Simulation summary

compound  space group  system  measured  functional  theoretical largest energy gap near the Fermi level [eV]  theoretical ε(lowest unoccupied) − ε(highest occupied) [eV]
Ga5AlP4As2  Cm  neutral P interstitial, 36-atom cell  -  HSE06  1.133  0.000
gallium antimonide  -  -  band gap 0.7 eV (zincblende, 300 K)  DD-r2SCANH  0.731  0.731
HfP<sub>2</sub>S<sub>6</sub>  Fdd2, no. 43  -  -  HSE06  3.343  3.343
GaIn<sub>5</sub>TeSe<sub>5</sub>  P3m1, no. 156  -  -  evGW0@r2SCAN  1.257  1.257
Nb<sub>2</sub>S<sub>9</sub>  P-1, no. 2  -  -  HSE06+D3(BJ)  2.068  2.068
Mg<sub>2</sub>BaP<sub>2</sub>  I4/mmm, no. 139  Mg<sub>P</sub><sup>0</sup>, 45 atoms/cell  -  PBEsol  0.620  0.000
epsilon-iron monosilicide  -  Ti<sub>Fe</sub>, with 12.5% titanium  undoped FeSi (cubic, P213): band gap 0.06 eV (approximate, below 100 K; gap closes at higher temperature)  HSE06  0.704  0.704
ordered Cd<sub>0.25</sub>Zn<sub>0.75</sub>Se<sub>0.75</sub>Te<sub>0.25</sub>  R3m, no. 160  In<sub>Cd</sub>, substitution level 1/4  -  rev-vdW-DF2  0.466  0.000
titanite-type CaGe<sub>2</sub>O<sub>5</sub>  C2/c, no. 15  -  -  HISS  5.734  5.734
MgCd2SeTe2  Cm  neutral Se vacancy (next to 2 Cd and 2 Mg), 36-atom cell  -  HSE12  2.124  2.124
zircon-type ZrSiO<sub>4</sub>  -  Ge<sub>Si</sub>, substitution level 1/6  undoped ZrSiO4 (body-centred tetragonal, I41/amd): band gap 6.5 eV (approximate)  HSE06  6.459  6.459
hafnium germanate  I4<sub>1</sub>/amd, no. 141  Si<sub>Ge</sub>, substitution level 1/8  -  HSE06  6.383  6.383